First-principles data

orthorhombic GaPdY₂ (Amm2) by MACE-MPA-0 (machine-learned potential) => lowest zone-centre optic mode frequency (negative when imaginary) 91.73 cm-1
rhombohedral In₄As₃Sb (R3m) by PET-OMat-S (machine-learned potential) (remark: without LO-TO splitting) => top zone-centre optical mode 202 cm-1
rhombohedral Mg₂HgBeSe₄ (R3m) by MACE-MPA-0 (machine-learned potential) => C44 13.12 GPa, Poisson's ratio (Voigt–Reuss–Hill average) 0.349, polycrystalline longitudinal sound velocity 3.935 km s⁻¹, transverse elastic wave velocity in the polycrystal 1.893 km s⁻¹, ΘD (elastic) 215.4 K
tetragonal InZn₂Ca (P4/mmm), on the lattice of CaAu2In by r²SCAN => mean NN distance 3.048 Å, average nearest-neighbor distance at the 12-coordinate Zn site 3.152 Å
Au5Sn (R32), at 20 GPa by GGA-PBEsol => atomic volume 16.1 A^3/atom [measured: Au5Sn (R32) at ambient pressure: volume 17.88 Å³/atom (diffraction)]
Pt5InAs (P4/mmm) by GGA-PBEsol => near-Fermi-level density of states (DOS, window half-width ≈ 0.2 eV) 0.171 states/eV per atom
NbTaAl2 (Cmmm) by GGA-PBEsol => lowest zone-centre optic mode frequency (negative when imaginary) 93.81 cm-1
Ga3AlAs3Sb (R3m) by LDA => E_form -0.27 eV per atom
L10 PdNi by optB88-vdW => lowest zone-centre optic mode frequency (negative when imaginary) 180.1 cm-1
CdMg3TeSSe2 (Amm2) by r2SCAN+rVV10+SOC => calculated minimum direct band gap 1.626 eV
trigonal Ir₂PdSi₂ (P3̄m1) by PET-MAD-S 1.6 (machine-learned potential) => bulk modulus B0 195 GPa
cubic Al₂Sc₆NO (Fm3̄m) by HSEsol => near-Fermi-level density of states (DOS, window half-width ≈ 0.2 eV) 0.447 states/eV per atom, G_Hill 93.62 GPa, Hill-averaged Young's modulus 222.5 GPa, C11 241.7 GPa, C12 57.68 GPa, C44 94.70 GPa
rhombohedral PbTlTeI (R3m) by DSH => calculated minimum direct band gap 1.634 eV
rhombohedral TaHf₂N₂ (R3m) by HSE => near-Fermi-level density of states (DOS, window half-width ≈ 0.2 eV) 0.260 states/eV per atom
monoclinic Sc₆As₃TeSe₂ (C2/m) by SevenNet-0 (machine-learned potential) => atomic volume 21.5 A^3/atom
tetragonal lithium indium diselenide (P4̄m2) by GGA-PBEsol => C13 27.66 GPa, C33 41.38 GPa, C44 16.26 GPa, Poisson's ratio (Voigt–Reuss–Hill average) 0.329, polycrystalline longitudinal sound velocity 3.450 km s⁻¹, transverse elastic wave velocity in the polycrystal 1.742 km s⁻¹